PET-OMat-S (machine-learned potential) run on CrN (I4/mmm) finished: bulk modulus B0 = 197 GPa; vs experiment: CrN (Pnma): bulk modulus = 262 GPa (powder, 295 K, synchrotron XRD in a diamond-anvil cell)
PET-OMat-S (machine-learned potential) run on GaBN2 (R3m) finished: atomic volume = 8.8 A^3/atom
PBEsol run on Sc3Zr3MnSb2 (P-62m), at 2 GPa finished: atomic volume = 20.6 A^3/atom
r²SCAN+D3(BJ) run on CH3N3O2S (P-1) finished: effective mass of electrons = 4.60 m_0
r²SCAN run on Ca2OsBiO6 (R-3), -3% biaxial strain parallel to (0001) finished: largest local magnetic moment (spin contribution) = 2.141 μ_B, median optical transition energy = 5.164 eV, elastic strain energy = 23.67 meV atom⁻¹, average in-plane stress (tensile positive) = -9.012 GPa
r²SCAN run on YAlGeO5 (Pbam), +1.12% shear strain between [100] and [001] finished: effective mass of electrons = 0.49 m_0
SevenNet-0 (machine-learned potential) run on HfSn2 (Cmcm) finished: ΔHf = -0.21 eV atom⁻¹
WC run on InS (I4/mmm), at 1 GPa finished: DOS within ~0.2 eV of EF = 0.037 states/eV per atom